FeRu2Ni2Cu (C2)
functional: GGA-PBEsol
remark: not the ground state
atomic volume: 12 Å3/atom

rhombohedral Ba2Pd6AlSb (R-3m)
functional: r²SCAN
atomic volume: 23 Å3/atom

tetragonal HoPd2Si2 (I4/mmm)
functional: r²SCAN
atomic volume: 17 Å3/atom
experimental value: volume = 17.34 Å³/atom (diffraction)

monoclinic ordered Sc3Hf0.5Ti1.5N4 (Cm)
functional: MACE-MPA-0 (machine-learned potential)
atomic volume: 12 Å3/atom